ordered Mg0.2Hg0.6Zn0.2Te (#160), under uniaxial strain of +2.4% in the [11-20] direction, other dimensions fixed
functional: HISS
calculated lowest direct band-gap energy E_dir: 0.752 eV
strain energy per atom: 4.241 meV per atom
uniaxial stress σ (positive in tension): 1.690 GPa

Ge2Ni2Sr (#139)
functional: HSE
mean atomic volume: 18 Å³/atom

Ba2CoGa (#160), uniaxially strained by +1% along [11-20]
functional: MS-B86bl
remark: doubtful
average band velocity magnitude at EF: 1.949 10⁵ m/s

CGa4O4 (#82), under uniaxial strain of +1.5% in the [110] direction, other dimensions fixed
functional: HSE
calculated lowest direct band-gap energy E_dir: 3.435 eV

RbCdIrBr4Cl2 (C2), +1.2% biaxial strain in the (100) plane
functional: ωB97X
calculated band-gap energy: 8.4 eV

TlCaRhI6 (P312)
functional: GGA-PBEsol
remark: doubtful
average high-frequency dielectric constant: 6.303
mean long-wavelength refractive index: 2.511

GaMn3N (#123)
functional: PBEsol+DMFT
remark: not the ground state
largest paramagnetic-state d-shell local moment at long times: 1.323 Bohr magnetons
largest instantaneous d-electron local moment: 2.349 Bohr magnetons
quasiparticle mass enhancement factor m*/mb: 3.268

MoRhZr2 (#225)
functional: PET-OMAD-S (machine-learned potential)
aggregate compressional wave velocity VP: 5.022 km/s
S-wave velocity of the polycrystalline material: 2.460 km/s
elastic Debye temperature θD: 317.4 K

MgCd3SSe3 (R3m), +2% biaxial strain in the (0001) plane, other dimensions held
functional: r²SCAN
strain energy per atom: 7.999 meV per atom
avg. in-plane stress (+ = tension): 2.247 GPa

ordered Hg0.25Cd0.75S0.5Te0.5 (#156)
functional: MACE-MPA-0 (machine-learned potential)
remark: without LO-TO splitting
highest Γ-point phonon frequency: 246 1/cm

La3RuZn2 (P4/mmm)
functional: HSE
ΔHf: -0.3 eV/atom

Ba2CuO3 (#71)
functional: HSE
remark: without LO-TO splitting
highest Γ-point phonon frequency: 464 1/cm

NSbTi2 (#160)
functional: vdW-DF3-opt1
ΔHf: -1.2 eV/atom

NiNbVO6 (P1)
functional: PBEsol+DMFT
largest paramagnetic-state d-shell local moment at long times: 1.838 Bohr magnetons
largest instantaneous d-electron local moment: 1.889 Bohr magnetons

Ca2S3Y (#164), under uniaxial strain of +3% in the [0001] direction, other dimensions fixed
functional: r²SCAN
N(E) within ~0.2 eV of EF: 0.222 states/eV per atom
strain energy per atom: 7.599 meV per atom
uniaxial stress σ (positive in tension): 3.586 GPa

BiSbSe3 (#11)
functional: PET-OMAD-S (machine-learned potential)
mean atomic volume: 29 Å³/atom

ordered Cd0.2Hg0.8Se0.2Te0.8 (#160), +4.5% biaxial strain parallel to (11-20)
functional: Stillinger-Weber (force field)
mean atomic volume: 34 Å³/atom

BaF8Ra3 (#221)
functional: GGA-PBEsol
aggregate compressional wave velocity VP: 3.703 km/s
S-wave velocity of the polycrystalline material: 1.901 km/s
elastic Debye temperature θD: 231.0 K

SnS2 (Fd-3m), +5.4% shear strain between [001] and [110]
functional: HSE
calculated band-gap energy: 1.9 eV
experiment: SnS2 (P-3m1): band gap = 2.1 eV (n-type)

RbScTe2 (#194)
functional: r²SCAN
mean atomic volume: 34 Å³/atom

BeSe (#129), under uniaxial strain of +1% in the [100] direction, other dimensions fixed
functional: GFN1-xTB (tight binding)
remark: without LO-TO splitting
highest Γ-point phonon frequency: 500 1/cm
experiment: BeSe (F-43m): highest zone-centre phonon = 501 cm⁻¹ (film, Raman scattering)

ordered Cd0.25Hg0.25Zn0.5S (#82)
functional: GGA-PBEsol
electron band mass: 0.11 m₀

AsBaSb (#156)
functional: HSEsol
N(E) within ~0.2 eV of EF: 0.161 states/eV per atom

MgSiZn (#216)
functional: r2SCAN+rVV10
calculated band-gap energy: 0.0 eV

Ag2Ca4CoCuN2 (#139)
functional: BEEF-vdW
total magnetic moment per atom: 0.1 μB/atom

GaLaZn3 (#107)
functional: HSE
remark: without LO-TO splitting
highest Γ-point phonon frequency: 208 1/cm

CrGe4 (#229)
functional: HISS
remark: without LO-TO splitting
highest Γ-point phonon frequency: 328 1/cm

Al4BNP4 (R3m)
functional: B3PW91
calculated lowest direct band-gap energy E_dir: 1.728 eV

GaNiPdSc (#216), fixed TiPdNiGa cell
functional: HLE17
N(E) within ~0.2 eV of EF: 0.567 states/eV per atom
average band velocity magnitude at EF: 5.243 10⁵ m/s
maximum spin magnetic moment on a single atom: 0.001 Bohr magnetons

KLaRbTe4Y (#10), -0.8% biaxial strain parallel to (001)
functional: r2SCAN+SOC
strain energy per atom: 0.884 meV per atom
avg. in-plane stress (+ = tension): -0.461 GPa

CaMgS2 (#123), +2.4% biaxial strain parallel to (001)
functional: r2SCAN+D4
mean atomic volume: 21 Å³/atom

CsGaS2 (#140)
functional: GGA-PBEsol
mean atomic volume: 27 Å³/atom
experiment: CsGaS2 (C2/c): volume = 30.83 Å³/atom (diffraction)